Calculated properties

[PBEsol] ordered In0.5Ga0.5P in P3m1, (0001) biaxial strain, ε = -2.4% (remark: doubtful): mean electronic relative permittivity = 10.71, long-wavelength refractive index (mean over directions) = 3.272
[PBE+D3(BJ)] AlBN2 in P-6m2, pressurized to 1 GPa: mean electronic relative permittivity = 4.675
[r²SCAN+D3(BJ)] ordered YSc0.5In0.5N2 in I-4m2, (001) biaxial strain, ε = +4.5% (remark: doubtful): mean electronic relative permittivity = 8.629
[PBE] ZrSiC2 in P3m1 (remark: doubtful): mean electronic relative permittivity = 13.10, long-wavelength refractive index (mean over directions) = 3.619
[LDA] wurtzite ZnO (remark: doubtful): mean electronic relative permittivity = 5.337; vs experiment: electronic permittivity 3.72 (wurtzite, low temperature)
[PBE+D3(BJ)] CdCa3O4 in Cmmm, uniaxial [100] strain of -1.5%: mean electronic relative permittivity = 4.220, long-wavelength refractive index (mean over directions) = 2.054
[PBEsol] CaC2 in I4/mmm: mean electronic relative permittivity = 4.184, long-wavelength refractive index (mean over directions) = 2.046; vs experiment: refractive index 1.75 (tetragonal, at 589 nm, single value)
[r2SCAN] ZnPb2SSe2 in I-4m2 (remark: doubtful): mean electronic relative permittivity = 7.659, long-wavelength refractive index (mean over directions) = 2.768
[PBE+D3(BJ)] AgNO3 in R3m, lattice parameters set to KNO3 values: mean electronic relative permittivity = 2.766, long-wavelength refractive index (mean over directions) = 1.663, birefringence (extraordinary less ordinary index) = -0.324; vs experiment: unstrained AgNO3 (Pbca): refractive index 1.729 (at 589 nm)
[PBE] ordered Mg0.5Cd0.5Se in R3m, (10-10) biaxial strain, ε = -0.5% (remark: doubtful): mean electronic relative permittivity = 5.918, long-wavelength refractive index (mean over directions) = 2.433
[PBEsol] Th2N2Se in I4/mmm, lattice parameters set to Th2N2Te values: mean electronic relative permittivity = 8.745, long-wavelength refractive index (mean over directions) = 2.957
[PBE] 6H-SiC in P63mc, started as P63mc (form 2): mean electronic relative permittivity = 7.073, long-wavelength refractive index (mean over directions) = 2.659, birefringence (extraordinary less ordinary index) = 0.045; vs experiment: electronic permittivity 6.52 (6H), refractive index 2.72 (6H), size of the birefringence 0.043 (6-layer polytype, at 589 nm, Thibault's sodium-light value)
[r2SCAN] α-GaN: mean electronic relative permittivity = 5.424, long-wavelength refractive index (mean over directions) = 2.329; vs experiment: electronic permittivity 5.35 (hexagonal, 298 K), refractive index 2.4 (hexagonal)
[PBEsol] AuNa3O in Pm-3m (remark: doubtful): mean electronic relative permittivity = 6.458, long-wavelength refractive index (mean over directions) = 2.541
[PBEsol] ordered In0.5Al0.5N in P3m1, uniaxial ε_[0001] = +1.5%, ε_⊥ = 0 (remark: doubtful): mean electronic relative permittivity = 6.682
[PBEsol] NaCl-type LiBr, shear strain of +1.8% between the [001] and [110] directions: mean electronic relative permittivity = 3.543, long-wavelength refractive index (mean over directions) = 1.882, lowest optical phonon at the zone centre (negative if imaginary) = 226.7 cm⁻¹; vs experiment: unstrained LiBr (Fm-3m): electronic permittivity 3.2 (square of refractive index), refractive index 1.784 (at 589 nm, 298 K)
[PBE+D3(BJ)] alpha-quartz SiO2 in P3221, +1.6% biaxial strain in the (0001) plane: mean electronic relative permittivity = 2.389; vs experiment: unstrained SiO2 (α-quartz, P3121): electronic permittivity 2.4
[PBE] ordered Cd0.5Zn0.5S in P3m1, (0001) biaxial strain, ε = -4.5% (remark: doubtful): mean electronic relative permittivity = 6.251, long-wavelength refractive index (mean over directions) = 2.500
[PBE] Ga2AlPAs2 in Imm2 (remark: doubtful): mean electronic relative permittivity = 11.60, long-wavelength refractive index (mean over directions) = 3.405
[PBEsol] Ti4PdPt3Sn4 in P-43m (remark: doubtful): mean electronic relative permittivity = 20.72, long-wavelength refractive index (mean over directions) = 4.552
[PBEsol] 3C-GeC: mean electronic relative permittivity = 7.955, long-wavelength refractive index (mean over directions) = 2.820, birefringence (extraordinary less ordinary index) = 0.000
[PBEsol] PbZrO2Se in P4/mmm (remark: doubtful): mean electronic relative permittivity = 11.84, long-wavelength refractive index (mean over directions) = 3.441
[PBEsol] ordered AlP0.75As0.25 in Amm2, uniaxial [010] strain of +2.4% (remark: doubtful): mean electronic relative permittivity = 8.637, long-wavelength refractive index (mean over directions) = 2.939
[PBEsol] fluorite-type HgF2, pressurized to 2.5 GPa (remark: doubtful): mean electronic relative permittivity = 3.899, long-wavelength refractive index (mean over directions) = 1.974